DFT results

Task: estimate the MACE-MPA-0 (machine-learned potential) result for LuAuSn in P63mc.
Answer: mean atomic volume 23.0 Å^3/atom
In experiments on LuAuSn (F-43m), the volume is 23.58 Å³/atom (diffraction).

Q: What does GGA-PBEsol give for CSiO4 in F-43m?
A: The mean atomic volume is 13.4 Å^3/atom.

Task: estimate the LAK result for GeSi2Sn2 in Imm2, No. 44.
Answer: mean atomic volume 27.3 Å^3/atom

Task: estimate the MACE-MPA-0 (machine-learned potential) result for Cs4MgAs2Cl12 in R-3m (+1% biaxial strain in the (10-10) plane).
Answer: mean atomic volume 32.4 Å^3/atom

Q: What does GGA-PBE give for HLiNbO6Sb in R3, No. 146?
A: The mean atomic volume is 9.9 Å^3/atom.

Q: What does MACE-MPA-0 (machine-learned potential) give for AlC2CdNi6 in P4/mmm, No. 123?
A: The mean atomic volume is 11.1 Å^3/atom.

Task: estimate the AM05 result for Mg2STe in R3m, No. 160.
Answer: mean atomic volume 27.9 Å^3/atom

Q: What does GGA-PBEsol give for AlO6Sc3 in Cm, No. 8?
A: The mean atomic volume is 11.2 Å^3/atom.

Task: estimate the PET-MAD-S 1.6 (machine-learned potential) result for GeN4SiZn2 in Pc, No. 7.
Answer: mean atomic volume 10.8 Å^3/atom

Task: estimate the PBE+U result for VPO4F in C2/c.
Answer: mean atomic volume 12.3 Å^3/atom

Task: estimate the r²SCAN result for Pd in Fm-3m.
Answer: mean atomic volume 15.0 Å^3/atom
Experiment gives it a volume of 14.75 Å³/atom (diffraction).

Q: What does GGA-PBEsol give for GaN2Sc in R-3m, No. 166?
A: The mean atomic volume is 10.3 Å^3/atom.